DFT results

Compound  Symmetry  Case  Method  Result  lab value
Mg2YLu2In  P3m1  -  DFT-r2SCAN  calculated density 6.489 g cm⁻³; ⟨d<sub>NN</sub>⟩ 3.143 Å; lattice parameter a 5.254 Å; c-axis length 6.448 Å; average bond length from Y to its 8 closest atoms 3.230 Å; average bond length from Lu to its 8 closest atoms 3.215 Å  -
Bi1 Hf1 Zn1  I4/mmm  -  DFT-r2SCAN  calculated density 11.20 g cm⁻³; ⟨d<sub>NN</sub>⟩ 2.915 Å; lattice parameter a 4.344 Å; c-axis length 14.24 Å; ⟨d⟩ from the Hf site to its 12 NNs 3.037 Å  -
Ga3 Mg5 Sr2  Amm2  -  DFT-r2SCAN  calculated density 3.304 g cm⁻³; ⟨d<sub>NN</sub>⟩ 2.837 Å; lattice parameter a 6.574 Å; unit-cell parameter b 6.542 Å; c-axis length 11.83 Å; average bond length from Ga to its 4 closest atoms 2.745 Å  -
RhPt3  I4/mmm  -  DFT-r2SCAN  calculated density 19.17 g cm⁻³; ⟨d<sub>NN</sub>⟩ 2.762 Å; lattice parameter a 3.905 Å; c-axis length 7.814 Å; ⟨d⟩ from the Pt site to its 12 NNs 2.762 Å  -
Ge2 La1 Nb1 O6  R3  -  r2SCAN+rVV10  calculated density 5.591 g cm⁻³; ⟨d<sub>NN</sub>⟩ 2.002 Å; lattice parameter a 5.899 Å; c-axis length 13.99 Å; ⟨d⟩ from the La site to its 6 NNs 2.475 Å  -
La1 S4 Sc3  Pm-3m  -  DFT-r2SCAN  calculated density 4.136 g cm⁻³; ⟨d<sub>NN</sub>⟩ 2.722 Å; lattice parameter a 5.444 Å; average bond length from Sc to its 6 closest atoms 2.722 Å; average bond length from La to its 6 closest atoms 2.722 Å  -
ordered Cd<sub>0.2</sub>Hg<sub>0.8</sub>Se  I-4  -  DFT-r2SCAN  calculated density 7.393 g cm⁻³; ⟨d<sub>NN</sub>⟩ 2.667 Å; lattice parameter a 9.762 Å; c-axis length 6.174 Å; ⟨d⟩ from the Se site to its 4 NNs 2.673 Å  -
Ag1 Hf1 Zn1  P-6m2  -  DFT-PBEsol  calculated density 11.47 g cm⁻³; ⟨d<sub>NN</sub>⟩ 2.699 Å; lattice parameter a 4.526 Å; c-axis length 2.871 Å; ⟨d⟩ from the Ag site to its 3 NNs 2.613 Å  -
HfTiWPd  P4mm  -  DFT-r2SCAN  calculated density 12.66 g cm⁻³; ⟨d<sub>NN</sub>⟩ 2.770 Å; lattice parameter a 3.246 Å; c-axis length 6.432 Å; ⟨d⟩ from the W site to its 14 NNs 2.972 Å  -
Al2 Ir1 Y1  Cmcm  -  DFT-r2SCAN  calculated density 7.303 g cm⁻³; ⟨d<sub>NN</sub>⟩ 2.620 Å; lattice parameter a 4.167 Å; unit-cell parameter b 10.25 Å; c-axis length 7.132 Å; ⟨d⟩ from the Ir site to its 9 NNs 2.707 Å  -
Br1 Cl1 Ge1 Y2  C2/m  -  r2SCAN+D3(BJ)  calculated density 4.392 g cm⁻³; ⟨d<sub>NN</sub>⟩ 2.842 Å; lattice parameter a 20.25 Å; unit-cell parameter b 4.095 Å; c-axis length 7.080 Å; conventional-cell β 109.6 deg  -
Cd1 La1 Si2  P-3m1  -  DFT-r2SCAN  calculated density 5.477 g cm⁻³; ⟨d<sub>NN</sub>⟩ 2.705 Å; lattice parameter a 4.331 Å; c-axis length 11.48 Å; ⟨d⟩ from the Cd site to its 4 NNs 2.670 Å  -
Cd1 La1 Zn4  P4/mmm  -  DFT-r2SCAN  calculated density 7.413 g cm⁻³; ⟨d<sub>NN</sub>⟩ 2.792 Å; lattice parameter a 3.326 Å; c-axis length 10.38 Å; ⟨d⟩ from the Zn site to its 13 NNs 3.033 Å  -
Ag2 Pd1 Y3  P-3m1  -  DFT-r2SCAN  calculated density 7.093 g cm⁻³; ⟨d<sub>NN</sub>⟩ 3.076 Å; lattice parameter a 5.061 Å; c-axis length 6.215 Å; ⟨d⟩ from the Pd site to its 8 NNs 3.085 Å  -
TiSnPtS6  P3m1  -  r2SCAN+D3(BJ)  calculated density 5.010 g cm⁻³; ⟨d<sub>NN</sub>⟩ 2.458 Å; lattice parameter a 3.542 Å; c-axis length 16.90 Å; ⟨d⟩ from the Ti site to its 6 NNs 2.450 Å  -
K3 S1 Sc3 Se2 Te3  Cm  -  DFT-r2SCAN  calculated density 3.987 g cm⁻³; ⟨d<sub>NN</sub>⟩ 2.889 Å; lattice parameter a 7.120 Å; unit-cell parameter b 12.33 Å; c-axis length 8.180 Å; conventional-cell β 106.9 deg  -
B4 V1 Zr1  P6/mmm  1 + 1 superlattice  DFT-r2SCAN  calculated density 5.709 g cm⁻³; ⟨d<sub>NN</sub>⟩ 1.992 Å; lattice parameter a 3.076 Å; c-axis length 6.583 Å; average bond length from Zr to its 12 closest atoms 2.527 Å; average bond length from V to its 12 closest atoms 2.320 Å  -
Ba2 Ca1 Nb2 O9 Sr1  P-3m1  -  DFT-r2SCAN  calculated density 5.301 g cm⁻³; ⟨d<sub>NN</sub>⟩ 2.154 Å; lattice parameter a 5.853 Å; c-axis length 7.730 Å; average bond length from Ba to its 9 closest atoms 2.884 Å; average bond length from Ca to its 9 closest atoms 2.864 Å  -
P1 Si1  P6<sub>3</sub>mc  -  r2SCAN+D3(BJ)  calculated density 2.775 g cm⁻³; lattice parameter a 4.038 Å; c-axis length 5.004 Å  P1 Si1 (Cmc21): density 2.4 g/cm³ (powder)
A15 V3Ge  Pm-3n  -0.5% uniaxial strain along [001]  DFT-PBEsol  calculated density 7.192 g cm⁻³; ⟨d<sub>NN</sub>⟩ 2.408 Å; minimum distance from V to its nearest neighbors 2.332 Å; longest V–neighbour distance in the first coordination sphere 2.890 Å; mean strain normal to the load axis 0.228 %  -
N6 Nb4 Ta1 Ti1  P-6m2  -  DFT-r2SCAN  calculated density 9.058 g cm⁻³; ⟨d<sub>NN</sub>⟩ 2.187 Å; lattice parameter a 2.961 Å; c-axis length 16.53 Å; ⟨d⟩ from the Ti site to its 6 NNs 2.156 Å  -
Ba2Ag5BiSe2S4  C2/m  -  DFT-r2SCAN  calculated density 6.322 g cm⁻³; ⟨d<sub>NN</sub>⟩ 2.697 Å; lattice parameter a 13.99 Å; unit-cell parameter b 4.298 Å; c-axis length 11.49 Å; conventional-cell β 95.35 deg  -
Ac4 N2 Se3  C2/m  -  DFT-PBEsol  calculated density 7.907 g cm⁻³; ⟨d<sub>NN</sub>⟩ 2.602 Å; lattice parameter a 14.11 Å; unit-cell parameter b 4.248 Å; c-axis length 9.939 Å; conventional-cell β 124.2 deg  -
Cu1 La1 Si1  P6<sub>3</sub>/mmc  -  DFT-PBEsol  calculated density 6.159 g cm⁻³; ⟨d<sub>NN</sub>⟩ 2.665 Å; lattice parameter a 4.179 Å; c-axis length 8.220 Å; ⟨d⟩ from the Cu site to its 3 NNs 2.413 Å  a = 4.265, c = 8.154 Å (diffraction)